Calculated properties

[DFT-r2SCAN] ZrTiPd₂Si₄ (Pm, monoclinic), biaxially strained by -1% in the (100) plane: volume = 16 Å³ per atom
[DFT-PBE] Ca₂SrPBi (P4/mmm, tetragonal): volume = 33 Å³ per atom
[DFT (LDA)] LiZn (R3̄m, rhombohedral): volume = 14 Å³ per atom; vs experiment: LiZn (Fd-3m): volume 15.14 Å³/atom (diffraction)
[DFT-PBEsol] rock-salt InN (Fm-3m): volume = 13 Å³ per atom; vs experiment: InN (P63mc): volume 15.39 Å³/atom (diffraction)